manganochromite (MnCr2O4)
functional: r2SCAN meta-GGA
maximum on-site magnetic moment: 3.93 μ_B
saturation magnetization: 0.16 T
energy by which FM order is favored over the best competing order: -45 meV per magnetic atom
measured: saturation moment per atom 0.176 μB

VCO3 [R-3c]
functional: r2SCAN+U
maximum on-site magnetic moment: 2.30 μ_B
saturation magnetization: 0.71 T
energy by which FM order is favored over the best competing order: 1 meV per magnetic atom

triclinic CoCrF6 [P-1]
functional: r2SCAN+U
maximum on-site magnetic moment: 3.14 μ_B
saturation magnetization: 0.13 T
energy by which FM order is favored over the best competing order: -72 meV per magnetic atom

hexagonal NpPdSb [P63mc]
functional: DFT (PBE)
maximum on-site magnetic moment: 3.66 μ_B
saturation magnetization: 0.00 T
modulus of the electron spin polarization P(EF): 0.0 %
energy by which FM order is favored over the best competing order: -15 meV per magnetic atom

trigonal K3OsTa2O9 [P-3m1]
functional: r2SCAN meta-GGA
maximum on-site magnetic moment: 1.21 μ_B
saturation magnetization: 0.00 T
energy by which FM order is favored over the best competing order: -147 meV per magnetic atom

triclinic Co5F14 [P-1]
functional: r2SCAN+U
maximum on-site magnetic moment: 3.10 μ_B
saturation magnetization: 0.15 T
energy by which FM order is favored over the best competing order: -75.8 meV per magnetic atom

hexagonal Zr2Fe3Si [P63/mmc]
functional: DFT (PBE)
maximum on-site magnetic moment: 1.65 μ_B
saturation magnetization: 0.53 T
modulus of the electron spin polarization P(EF): 7 %
energy by which FM order is favored over the best competing order: 5 meV per magnetic atom

tetragonal FeTaO4 [I41md]
functional: r2SCAN+U
maximum on-site magnetic moment: 4.00 μ_B
saturation magnetization: 0.00 T
energy by which FM order is favored over the best competing order: -86 meV per magnetic atom
measured: FeTaO4 (P42/mnm): ordered moment 2.96 μB (for Fe, 77 K)

tetragonal Mn5N2 [I4/mmm]
functional: r2SCAN meta-GGA
maximum on-site magnetic moment: 3.38 μ_B
saturation magnetization: 0.48 T
modulus of the electron spin polarization P(EF): 10 %
energy by which FM order is favored over the best competing order: -221.1 meV per magnetic atom

tetragonal Li2MnTe2 [P-42m]
functional: r2SCAN meta-GGA
maximum on-site magnetic moment: 4.33 μ_B
saturation magnetization: 0.00 T
energy by which FM order is favored over the best competing order: -79.5 meV per magnetic atom

orthorhombic TlMnFeSe3 [C2221]
functional: r2SCAN meta-GGA
maximum on-site magnetic moment: 3.77 μ_B
saturation magnetization: 0.00 T
energy by which FM order is favored over the best competing order: -471.1 meV per magnetic atom

rhombohedral La2NiMnO6 [R-3]
functional: r2SCAN+rVV10
maximum on-site magnetic moment: 2.62 μ_B
saturation magnetization: 0.51 T
energy by which FM order is favored over the best competing order: 27.9 meV per magnetic atom
measured: La2NiMnO6 (P21/c): net moment 0.495 μB/atom (roughly, at 5 K, from the saturation magnetisation, on a polycrystal); La2NiMnO6 (double perovskite): ordered moment 3 μB (ceramic, for Mn, neutron diffraction)

CrMoO3 [R-3]
functional: r2SCAN+U
maximum on-site magnetic moment: 2.42 μ_B
saturation magnetization: 0.00 T
energy by which FM order is favored over the best competing order: -171 meV per magnetic atom

Mg2ZnNi3O6 [Pmmm]
functional: r2SCAN meta-GGA
maximum on-site magnetic moment: 1.57 μ_B
saturation magnetization: 0.00 T
energy by which FM order is favored over the best competing order: -188 meV per magnetic atom

monoclinic Gd(OH)2Cl [P21/m]
functional: DFT (PBE)
maximum on-site magnetic moment: 6.84 μ_B
saturation magnetization: 0.00 T
energy by which FM order is favored over the best competing order: -1 meV per magnetic atom

tetragonal BaMn2Bi2 [I4/mmm]
functional: r2SCAN meta-GGA
maximum on-site magnetic moment: 4.28 μ_B
saturation magnetization: 0.00 T
energy by which FM order is favored over the best competing order: -255.9 meV per magnetic atom
measured: ordered moment 3.83 μB (for Mn, at 4 K, by neutron diffraction, on a single crystal)

ThMn12-type YCo12
functional: r2SCAN meta-GGA
maximum on-site magnetic moment: 1.97 μ_B
saturation magnetization: 1.55 T
modulus of the electron spin polarization P(EF): 63 %
energy by which FM order is favored over the best competing order: 140 meV per magnetic atom

monoclinic AgSO4 [C2/c]
functional: r2SCAN meta-GGA
maximum on-site magnetic moment: 0.47 μ_B
saturation magnetization: 0.00 T
energy by which FM order is favored over the best competing order: -10 meV per magnetic atom

Gd4N2Se3 [C2/m]
functional: DFT (PBE)
maximum on-site magnetic moment: 6.76 μ_B
saturation magnetization: 0.00 T
energy by which FM order is favored over the best competing order: -8 meV per magnetic atom

monoclinic Li2CrTi3O8 [P21/c]
functional: r2SCAN+U
maximum on-site magnetic moment: 2.39 μ_B
saturation magnetization: 0.16 T
energy by which FM order is favored over the best competing order: 8 meV per magnetic atom

rhombohedral Li4Fe3AlO8 [R-3m]
functional: r2SCAN+U
maximum on-site magnetic moment: 3.99 μ_B
saturation magnetization: 0.00 T
energy by which FM order is favored over the best competing order: -7.2 meV per magnetic atom

Fe8As [I4/mmm]
functional: r2SCAN meta-GGA
maximum on-site magnetic moment: 2.86 μ_B
saturation magnetization: 2.31 T
modulus of the electron spin polarization P(EF): 47 %
energy by which FM order is favored over the best competing order: 118 meV per magnetic atom

orthorhombic CuFeSe2 [Pna21]
functional: r2SCAN+rVV10
maximum on-site magnetic moment: 3.40 μ_B
saturation magnetization: 0.00 T
energy by which FM order is favored over the best competing order: -381 meV per magnetic atom

triclinic Ca3YMn3O9 [P1]
functional: r2SCAN+U
maximum on-site magnetic moment: 3.34 μ_B
saturation magnetization: 0.70 T
energy by which FM order is favored over the best competing order: 3 meV per magnetic atom

rhombohedral CoFeSc2O6 [R3]
functional: DFT (PBE)
maximum on-site magnetic moment: 3.50 μ_B
saturation magnetization: 0.00 T
energy by which FM order is favored over the best competing order: -6 meV per magnetic atom

orthorhombic Cs2CoVF6 [Pmma]
functional: r2SCAN meta-GGA
maximum on-site magnetic moment: 2.59 μ_B
saturation magnetization: 0.00 T
energy by which FM order is favored over the best competing order: -40 meV per magnetic atom

rhombohedral UHfTa2C4 [R-3m]
functional: r2SCAN meta-GGA
remark: the magnetic order is undecided
maximum on-site magnetic moment: 1.15 μ_B
saturation magnetization: 0.00 T
modulus of the electron spin polarization P(EF): 0.0 %
energy by which FM order is favored over the best competing order: -1 meV per magnetic atom

NiZrF6 [Fm-3m]
functional: DFT (PBE)
maximum on-site magnetic moment: 1.69 μ_B
saturation magnetization: 0.00 T
energy by which FM order is favored over the best competing order: -7 meV per magnetic atom

orthorhombic BaCo2O4 [Ama2]
functional: r2SCAN+U
maximum on-site magnetic moment: 2.71 μ_B
saturation magnetization: 0.00 T
energy by which FM order is favored over the best competing order: -272.9 meV per magnetic atom

BaLa3O4Cl4 [P4mm]
functional: DFT (PBE)
maximum on-site magnetic moment: 0.21 μ_B
saturation magnetization: 0.05 T
modulus of the electron spin polarization P(EF): 98 %
energy by which FM order is favored over the best competing order: 2 meV per magnetic atom

tetragonal MoPO4 [P4122]
functional: r2SCAN+U
maximum on-site magnetic moment: 1.64 μ_B
saturation magnetization: 0.00 T

rhombohedral Ba2FeRhO6 [R-3m]
functional: r2SCAN meta-GGA
maximum on-site magnetic moment: 3.76 μ_B
saturation magnetization: 0.44 T
modulus of the electron spin polarization P(EF): 100 %
energy by which FM order is favored over the best competing order: 26 meV per magnetic atom